Crystal; Symmetry; Case; Functional; Remark; Result; measured
NiAs-type NiBi; -; -; r²SCAN+rVV10; -; volume per atom 19.0 A^3/atom; -
MgBi₂TiO₆; R3̄; +1.5% biaxial strain parallel to (0001); B3LYP; -; calculated smallest direct gap 4.172 eV; -
ScNbB₄; P6/mmm; -; PET-OMAD-S (machine-learned potential); -; lowest ω_opt(Γ) (< 0 if imaginary) 234.3 cm^-1; -
ordered Ta₀.₅Nb₀.₅C; P6̄m2; +1.2% biaxial strain parallel to (101̄0); PET-OMAD-S (machine-learned potential); -; "strain energy per atom 6.025 meV/atom; half-trace of the in-plane stress tensor (compression negative) 7.066 GPa"; -
γ-SnF2; P41212; -; DFT-PBEsol; -; "lowest ω_opt(Γ) (< 0 if imaginary) 38.68 cm^-1; average ε∞ 3.673; directionally averaged long-wavelength refractive index 1.917; Δn (ne − no) 0.004"; -
Zr₆TiTe₂; P6̄2m; -; MACE-MPA-0 (machine-learned potential); without LO-TO splitting; highest phonon wavenumber at q = 0 (without LO–TO splitting) 214 cm^-1; -
YAl2N3; P-3m1; -; DFT-PBEsol; -; "theoretical density 4.980 g/cm³; average distance from each atom to its closest neighbor 2.138 Å; unit cell dimension a 3.081 Å; c lattice constant 7.497 Å; average distance from the Al site to its 6 nearest neighbors 2.110 Å"; -
Sn₃Pb₃Si₂; Pmm2; -; DFT-PBEsol; -; DOS within ~0.2 eV of EF 0.188 states/eV per atom; -
Ga₇As₆Sb; I4̄m2; +0.8% biaxial strain parallel to (001); DFT-PBEsol; -; "strain energy per atom 0.889 meV/atom; half-trace of the in-plane stress tensor (compression negative) 0.841 GPa"; -
B1 ZnO; -; -; PBE+D3(BJ); -; "GH 68.08 GPa; E_Hill 180.9 GPa; energy difference ΔE with respect to the zincblende phase 96.28 meV/atom"; ZnO (P63mc): shear modulus = 45.5 GPa (single crystal, 298 K), Young's modulus = 124 GPa (298 K)
TiN; -; +2% biaxial strain parallel to (001); PET-MAD-S 1.6 (machine-learned potential); -; volume per atom 9.8 A^3/atom; unstrained TiN (Fm-3m): volume = 9.49 Å³/atom (diffraction)
FeTe₂; P3̄m1; -; DFT-r2SCAN; -; net magnetization 0.60 μB/atom; -
Li₂AgHF₂; P3̄m1; -3% biaxial strain parallel to (0001); WC; doubtful; DOS within ~0.2 eV of EF 0.091 states/eV per atom; -
NiTe; P6₃/mmc; at the lattice parameters of TiTe; DFT-PBEsol; doubtful; "DOS within ~0.2 eV of EF 1.039 states/eV per atom; average Fermi velocity 3.425 10⁵ m/s"; -
TiVO4; P-421m; -2% uniaxial strain along [001]; DFT-PBEsol; -; net magnetization 0.17 μB/atom; -
o-HfO₂; Pca2₁; -1.5% biaxial strain parallel to (001); HSE06@PBE; -; calculated E_gap 6.30 eV; HfO2 (phase not stated): band gap = 6.0 eV (gate dielectric)